Calculated properties

Task: estimate the PET-OMAD-S (machine-learned potential) result for hexagonal ordered Ti₂In₀.₅Al₀.₅C (space group P-6m2, no. 187).
Answer: elastic constant C44 87.34 GPa

Task: estimate the MACE-MPA-0 (machine-learned potential) result for rhombohedral ordered Ge₀.₅Sn₀.₅AlO₃ (space group R3, no. 146).
Answer: elastic constant C44 56.92 GPa, Poisson's ratio (Hill average) 0.300, longitudinal speed of sound in a polycrystal 6.714 km/s, transverse speed of sound in a polycrystal 3.586 km/s and elastic Debye temperature 538.7 K

Q: What does PET-OMat-S (machine-learned potential) give for tetragonal IrCo₂NiGe₄ (iridium cobalt nickel germanide) (space group P4/mmm, no. 123)?
A: The elastic constant C44 is 0.98 GPa and the Poisson's ratio (Hill average) is 0.466.

Task: estimate the SevenNet-l3i5 (machine-learned potential) result for tetragonal BaSc₄Si₃ (barium scandium silicide) (space group P4/mmm, no. 123).
Answer: elastic constant C44 28.10 GPa, Poisson's ratio (Hill average) 0.317, longitudinal speed of sound in a polycrystal 5.376 km/s, transverse speed of sound in a polycrystal 2.784 km/s and elastic Debye temperature 320.7 K

Q: What does EAM (force field) give for TiCoAl2 (space group R3m) (remark: doubtful: it relaxed to a cell whose proportions differ from the given one's by over 8%)?
A: The elastic constant C44 is 32.40 GPa, the Poisson's ratio (Hill average) is 0.316, the longitudinal speed of sound in a polycrystal is 5.742 km/s, the transverse speed of sound in a polycrystal is 2.978 km/s and the elastic Debye temperature is 397.8 K.

Task: estimate the PET-OMAD-S (machine-learned potential) result for Ge3C (space group P-4m2).
Answer: elastic constant C44 77.39 GPa, Poisson's ratio (Hill average) 0.266, Vickers hardness (empirical estimate) 8.625 GPa, longitudinal speed of sound in a polycrystal 5.618 km/s, transverse speed of sound in a polycrystal 3.171 km/s and elastic Debye temperature 410.0 K

Q: What does PBE give for hexagonal ZnIn₂GeO₆ (space group P-6m2, no. 187)?
A: The elastic constant C44 is 56.14 GPa.

Q: What does MACE-MPA-0 (machine-learned potential) give for hexagonal Sr-In-Sn compound SrInSn (space group P6₃/mmc, no. 194)?
A: The elastic constant C44 is 26.97 GPa, the Poisson's ratio (Hill average) is 0.235, the longitudinal speed of sound in a polycrystal is 3.404 km/s, the transverse speed of sound in a polycrystal is 2.004 km/s and the elastic Debye temperature is 209.8 K.

Q: What does PBE+D3(BJ) give for ZnGeN2 (space group R3m)?
A: The elastic constant C44 is 67.97 GPa.

Task: estimate the PET-OMat-S (machine-learned potential) result for rhombohedral Mo-Cr-Sn compound Mo₃Cr₃Sn₂ (space group R32, no. 155).
Answer: elastic constant C44 83.09 GPa, Poisson's ratio (Hill average) 0.303, longitudinal speed of sound in a polycrystal 5.038 km/s, transverse speed of sound in a polycrystal 2.679 km/s and elastic Debye temperature 358.6 K

Q: What does SevenNet-0 (machine-learned potential) give for tetragonal Pb₃MgO₄ (lead magnesium oxide) (space group P4/mmm, no. 123) (remark: doubtful: the cell is unstable against strain in DFT)?
A: The elastic constant C44 is 0.39 GPa and the Poisson's ratio (Hill average) is 0.371.

Q: What does r2SCAN+rVV10 give for tetragonal PbSi₇ (lead silicide) (space group I-42m, no. 121)?
A: The elastic constant C44 is 67.63 GPa, the Poisson's ratio (Hill average) is 0.231, the longitudinal speed of sound in a polycrystal is 6.462 km/s, the transverse speed of sound in a polycrystal is 3.824 km/s and the elastic Debye temperature is 450.3 K.

Task: estimate the PBE result for trigonal InGaAlAs₃ (indium gallium aluminum arsenide) (space group P3m1, no. 156) (remark: doubtful).
Answer: elastic constant C44 29.74 GPa, Poisson's ratio (Hill average) 0.257, Vickers hardness (empirical estimate) 4.823 GPa, longitudinal speed of sound in a polycrystal 4.567 km/s, transverse speed of sound in a polycrystal 2.613 km/s and elastic Debye temperature 292.5 K

Q: What does PET-OMAD-S (machine-learned potential) give for tetragonal ordered InP₀.₅Sb₀.₅ (space group P-4m2, no. 115)?
A: The elastic constant C44 is 29.07 GPa, the Poisson's ratio (Hill average) is 0.305, the Vickers hardness (empirical estimate) is 3.469 GPa, the longitudinal speed of sound in a polycrystal is 3.913 km/s, the transverse speed of sound in a polycrystal is 2.074 km/s and the elastic Debye temperature is 222.8 K.

Task: estimate the MACE-MPA-0+D3(BJ) (machine-learned potential) result for trigonal CaMg₂Sb₂ (calcium magnesium antimonide) (space group P-3m1, no. 164) (keeping the CaMg₂Bi₂ lattice).
Answer: elastic constant C44 26.00 GPa, Poisson's ratio (Hill average) 0.226, longitudinal speed of sound in a polycrystal 4.220 km/s, transverse speed of sound in a polycrystal 2.512 km/s and elastic Debye temperature 268.8 K
Experimentally, unstrained CaMg2Sb2 (P-3m1) has a longitudinal speed of sound of 4.33 km/s (polycrystal) and a transverse speed of sound of 2.716 km/s (polycrystal).

Q: What does MACE-MPA-0 (machine-learned potential) give for tetragonal Hf-Mn-Al compound HfMn₄Al₈ (space group I4/mmm, no. 139)?
A: The elastic constant C44 is 66.12 GPa.

Task: estimate the PET-MAD-S 1.6+D3(BJ) (machine-learned potential) result for rhombohedral ordered YSc₀.₅In₀.₅N₂ (space group R3m, no. 160).
Answer: elastic constant C44 96.37 GPa, Poisson's ratio (Hill average) 0.236, longitudinal speed of sound in a polycrystal 7.120 km/s, transverse speed of sound in a polycrystal 4.183 km/s and elastic Debye temperature 585.0 K

Q: What does bond-order (force field) give for wurtzite cadmium(II) telluride (relaxed from Cmc2_1)?
A: The elastic constant C44 is 14.07 GPa, the energy relative to the wurtzite structure is 0.00 meV/atom, the Poisson's ratio (Hill average) is 0.313, the longitudinal speed of sound in a polycrystal is 3.152 km/s, the transverse speed of sound in a polycrystal is 1.643 km/s and the elastic Debye temperature is 168.8 K.
In the lab, CdTe (sphalerite, F-43m) shows a Debye temperature of 158 K (best fit to thermal property data). In the lab, CdTe (zincblende, F-43m) shows a Poisson's ratio of 0.41, a longitudinal speed of sound of 3.35 km/s and a transverse speed of sound of 1.7 km/s (300 K).

Q: What does PET-OMat-S+D3(BJ) (machine-learned potential) give for tetragonal ordered ZnTe₀.₂₅Se₀.₅S₀.₂₅ (space group P-42m, no. 111)?
A: The elastic constant C44 is 38.10 GPa, the Poisson's ratio (Hill average) is 0.308, the longitudinal speed of sound in a polycrystal is 4.310 km/s, the transverse speed of sound in a polycrystal is 2.272 km/s and the elastic Debye temperature is 265.4 K.

Task: estimate the PET-MAD-S 1.6 (machine-learned potential) result for trigonal ordered Sc₀.₅In₀.₅N (space group P3m1, no. 156).
Answer: elastic constant C44 100.6 GPa, Poisson's ratio (Hill average) 0.244, longitudinal speed of sound in a polycrystal 7.392 km/s, transverse speed of sound in a polycrystal 4.301 km/s and elastic Debye temperature 622.4 K

Q: What does PET-MAD-S 1.6 (machine-learned potential) give for trigonal TaVN₂ (tantalum vanadium nitride) (space group P3m1, no. 156)?
A: The elastic constant C44 is 33.51 GPa, the Poisson's ratio (Hill average) is 0.408, the longitudinal speed of sound in a polycrystal is 5.774 km/s, the transverse speed of sound in a polycrystal is 2.279 km/s and the elastic Debye temperature is 338.6 K.

Task: estimate the PET-OMat-S (machine-learned potential) result for tetragonal Co-Ni-Ag compound Co₂NiAg (space group I4/mmm, no. 139).
Answer: elastic constant C44 75.60 GPa and Poisson's ratio (Hill average) 0.355

Q: What does rigid-ion Morse (force field) give for MgSiO3 (space group R3c)?
A: The elastic constant C44 is 77.33 GPa, the Poisson's ratio (Hill average) is 0.305, the longitudinal speed of sound in a polycrystal is 9.422 km/s, the transverse speed of sound in a polycrystal is 4.990 km/s and the elastic Debye temperature is 801.4 K.
Experiment gives MgSiO3 (enstatite, Pbca) a Poisson's ratio of 0.22 and a Debye temperature of 731 K (298 K, from elastic constants, from room-temperature elastic moduli). Experiment gives MgSiO3 (perovskite, Pnma) a longitudinal speed of sound of 10.94 km/s (298 K, isotropic average) and a transverse speed of sound of 6.7 km/s (isotropic aggregate value).

Task: estimate the PET-OMat-S (machine-learned potential) result for TiTaNb2Ni8 (space group R3m).
Answer: elastic constant C44 80.85 GPa, Poisson's ratio (Hill average) 0.307, longitudinal speed of sound in a polycrystal 5.729 km/s, transverse speed of sound in a polycrystal 3.025 km/s and elastic Debye temperature 429.8 K

Q: What does PBE+D3(BJ) give for trigonal ordered Mg₀.₂₅Hg₀.₇₅S₀.₅Te₀.₅ (space group P3m1, no. 156) (remark: doubtful)?
A: The elastic constant C44 is 9.72 GPa, the Poisson's ratio (Hill average) is 0.409, the longitudinal speed of sound in a polycrystal is 3.061 km/s, the transverse speed of sound in a polycrystal is 1.200 km/s and the elastic Debye temperature is 130.8 K.

Q: What does PBE give for Al2NP (space group P3m1) (remark: doubtful)?
A: The elastic constant C44 is 49.29 GPa, the Poisson's ratio (Hill average) is 0.292, the Vickers hardness (empirical estimate) is 8.122 GPa, the longitudinal speed of sound in a polycrystal is 8.251 km/s, the transverse speed of sound in a polycrystal is 4.471 km/s and the elastic Debye temperature is 598.8 K.

Task: estimate the PET-MAD-S 1.6+D3(BJ) (machine-learned potential) result for BeCdSSe (space group R3m).
Answer: elastic constant C44 25.60 GPa, Poisson's ratio (Hill average) 0.307, longitudinal speed of sound in a polycrystal 4.740 km/s, transverse speed of sound in a polycrystal 2.500 km/s and elastic Debye temperature 303.1 K

Task: estimate the PET-MAD-S 1.6 (machine-learned potential) result for rhombohedral BeGeAs₂ (space group R3m, no. 160).
Answer: elastic constant C44 44.26 GPa

Task: estimate the PET-OMat-S (machine-learned potential) result for hexagonal Co-Sn compound Co₇Sn₄ (space group P-6m2, no. 187).
Answer: elastic constant C44 28.70 GPa

Task: estimate the GFN1-xTB (tight binding) result for trigonal ordered AlP₀.₅As₀.₅ (space group P3m1, no. 156).
Answer: elastic constant C44 28.13 GPa, Poisson's ratio (Hill average) 0.294, Vickers hardness (empirical estimate) 4.956 GPa, longitudinal speed of sound in a polycrystal 6.036 km/s, transverse speed of sound in a polycrystal 3.259 km/s and elastic Debye temperature 389.6 K

Task: estimate the MACE-MPA-0 (machine-learned potential) result for Zr6AlSiC4 (space group P-6m2).
Answer: elastic constant C44 121.3 GPa

Task: estimate the PBEsol result for wurtzite InN (space group P63mc).
Answer: elastic constant C44 47.79 GPa, Poisson's ratio (Hill average) 0.327, Vickers hardness (empirical estimate) 8.141 GPa, longitudinal speed of sound in a polycrystal 5.496 km/s, transverse speed of sound in a polycrystal 2.787 km/s and elastic Debye temperature 373.7 K
In experiments on it, the Knoop hardness is 1140 kgf/mm² (wurtzite) and the Debye temperature is 660 K (298 K). In experiments on InN (P63mc), the C44 is 55 GPa (film, grazing-incidence inelastic x-ray scattering).